Calculated properties

Crystal	Space group	Case	Theory	Remark	Result	experiment
ordered GaSe0.5S0.5	No. 156	+0.5% uniaxial strain along [1-100]	r2SCAN+D3(BJ)	-	lowest q = 0 optical phonon frequency ν_opt (minus sign if imaginary) 20.07 cm⁻¹	-
AlCo2Si	No. 123	-	PBEsol	without LO-TO splitting	highest optical phonon frequency at Γ 400 cm⁻¹	-
Cu4ScMg	No. 216	-	HSE06	-	Poisson's ratio (Voigt–Reuss–Hill average) 0.266; isotropic aggregate VP 5.275 km/s; transverse elastic wave velocity in the polycrystal 2.978 km/s; Debye temperature from elastic constants 401.4 K	-
CsClF6	R-3m	-	revTPSS	-	ΔEf -1.17 eV/atom	-
gallium oxide (Ga2O3)	No. 148	-	r2SCAN-L	-	average volume per atom 10.2 A^3/atom	Ga2O3 (C2/m): volume 10.44 Å³/atom (273 K, diffraction)
Ga4AlP3As2	R3m	-	PBEsol	-	ΔEf -0.39 eV/atom	-
ordered LaP0.5As0.5	No. 166	-	PET-OMAD-S (machine-learned potential)	-	Voigt–Reuss–Hill shear modulus 15.94 GPa; Young's modulus (Voigt–Reuss–Hill average) 44.48 GPa; elastic modulus C11 96.07 GPa; elastic modulus C12 46.74 GPa; elastic modulus C13 68.86 GPa; elastic modulus C33 79.58 GPa	-
Pb4S6SeTe	No. 160	-	PET-OMat-S (machine-learned potential)	-	lowest q = 0 optical phonon frequency ν_opt (minus sign if imaginary) 20.70 cm⁻¹	-
cobalt(II) oxide (CoO)	No. 36	-	HSEsol	doubtful: it relaxed to a cell whose proportions differ from the given one's by over 8%	net magnetic moment μ 0.00 Bohr magnetons per atom	-
GaAlIn4N6	No. 6	-	GFN1-xTB (tight binding)	without LO-TO splitting	highest optical phonon frequency at Γ 482 cm⁻¹	-
fluorite-type nickel disilicide	-	+2% biaxial strain in the (001) plane	r2SCAN	-	mass density 4.822 g cm⁻³; nearest-neighbor distance averaged over all atoms 2.343 Å; distance from nickel to the closest atom in its first coordination shell 2.343 Å; distance from Ni to its farthest first-shell neighbor 2.343 Å; εzz (z normal to the (001) plane) -2.536 %	unstrained NiSi2 (Fm-3m): density 4.83 g/cm³
SnInAg	No. 107	-	PET-MAD-S 1.6 (machine-learned potential)	-	ΔEf 0.07 eV/atom	-